First-principles data

Q: What does DFT-PBEsol give for PrVO3 [Pm-3m]?
A: The net spin moment is 0.51 μB per atom.

Q: What does DD-RSH-CAM give for high-pressure clinoenstatite (MgSiO3) [C2/c] (+2% biaxial strain in the (100) plane, other dimensions held)?
A: The calculated bandgap energy is 8.64 eV.
Experimentally, unstrained MgSiO3 (enstatite, Pbca) has a band gap of 8.8 eV (300 K, normal-incidence specular reflectance).

Task: estimate the DFT-PBEsol result for monoclinic ordered MnP0.25As0.75 [Pm] (uniaxial strain ε = +1.2% along [001]).
Answer: a-axis lattice constant 5.322 angstrom, cell parameter along the b axis 3.282 angstrom, lattice constant c 5.995 angstrom, calculated density 7.542 g/cm³, mean NN distance 2.310 angstrom and distance from phosphorus to the closest atom in its first coordination shell 2.240 angstrom

Q: What does DFT-HSE06 give for orthorhombic ordered In0.4Ga0.6P [Imm2] (-1.6% (100) biaxial strain)?
A: The cell volume per atom is 21.9 Å³ per atom.

Task: estimate the DFT-r2SCAN result for paramelaconite (Cu4O3).
Answer: spin polarization P close to the Fermi level -4.00 % and maximum spin magnetic moment on a single atom 0.589 μB
In the lab, it shows an ordered moment of 0.46 μB (single crystal, for Cu, single-crystal neutron diffraction).

Task: estimate the HSE03 result for orthorhombic CuCo5 [Cmmm] (+1.5% (100) biaxial strain).
Answer: net spin moment 1.61 μB per atom

Q: What does DFT (LDA) give for hexagonal Fe3AlGe2 [P6/mmm] (remark: doubtful: it includes the strain energy of another functional's geometry)?
A: The formation enthalpy is -0.25 eV/atom.

Task: estimate the DFT-r2SCAN result for monoclinic ScHOSe [P2_1/m].
Answer: formation enthalpy -2.01 eV/atom

Task: estimate the optPBE-vdW result for rhombohedral NaScAg2Cl6 [R3] (remark: doubtful).
Answer: cell volume per atom 24.6 Å³ per atom

Task: estimate the PBE0 result for orthorhombic ordered Rb0.5Na2.5As [Immm].
Answer: calculated bandgap energy 0.91 eV

Task: estimate the DFT-HSE06 result for rhombohedral AuRhO2 [R-3m] (remark: doubtful: two programs disagree under PBEsol).
Answer: lattice constant c 18.24 angstrom, mean NN distance 2.044 angstrom, distance from gold to the closest atom in its first coordination shell 2.057 angstrom and longest Au–neighbour distance in the first coordination sphere 2.057 angstrom

Task: estimate the PBEsol+SOC result for tetragonal Hf2VSn [P4/mmm].
Answer: density of states within about 0.2 eV of the Fermi energy 0.928 states/eV per atom

Q: What does MACE-MPA-0 (machine-learned potential) give for trigonal Ba3P2O2Te6 [P-3m1]?
A: The cell volume per atom is 34.7 Å³ per atom.

Task: estimate the DFT-r2SCAN result for cubic ordered RbMg0.5Zn0.5F3 [Fm-3m].
Answer: electron effective mass 0.51 m_e

Q: What does DFT-PBEsol give for orthorhombic FeAs3O7 [C222_1] (remark: not the ground state)?
A: The density of states within about 0.4 eV of the Fermi energy is 0.355 states/eV per atom, the spin polarization P close to the Fermi level is -22.80 % and the maximum spin magnetic moment on a single atom is 1.382 μB.

Task: estimate the PET-MAD-S 1.6 (machine-learned potential) result for rhombohedral Al2B2P3Sb [R3m] (remark: without LO-TO splitting).
Answer: maximum zone-center phonon frequency (no LO-TO splitting) 748 cm-1

Task: estimate the DFT-HSE06 result for monoclinic ordered Hg0.5Zn0.5Se [Cm] (+1.5% uniaxial deformation along [11-20], cell otherwise fixed).
Answer: calculated bandgap energy 0.69 eV

Q: What does DFT-r2SCAN give for rhombohedral AuPd4Sb [R-3m]?
A: The density of states within about 0.2 eV of the Fermi energy is 0.370 states/eV per atom.

Q: What does r²SCAN+rVV10 give for trigonal SnAs4Se7 [P-3m1] (uniaxial strain ε = +1.2% along [11-20])?
A: The a-axis lattice constant is 3.842 angstrom, the lattice constant c is 22.05 angstrom, the calculated density is 5.679 g/cm³, the mean NN distance is 2.697 angstrom, the distance from arsenic to the closest atom in its first coordination shell is 2.609 angstrom and the longest As–neighbour distance in the first coordination sphere is 2.845 angstrom.

Q: What does DFT-r2SCAN give for orthorhombic ordered Ba0.5Sr0.5PF5 [Imm2]?
A: The hole effective mass (harmonic mean over directions) is 1.391 m_e.

Q: What does DFT-r2SCAN give for orthorhombic TaNbS5 [Immm]?
A: The cell volume per atom is 24.6 Å³ per atom.

Task: estimate the AM05 result for rhombohedral LaAu [R-3m].
Answer: calculated bandgap energy 0.00 eV

Task: estimate the DFT-r2SCAN result for ScBiO4 [Cmmm].
Answer: cell volume per atom 13.0 Å³ per atom

Q: What does RPA@r²SCAN give for tetragonal MgPtAu6 [I4/mmm]?
A: The formation enthalpy is -0.23 eV/atom.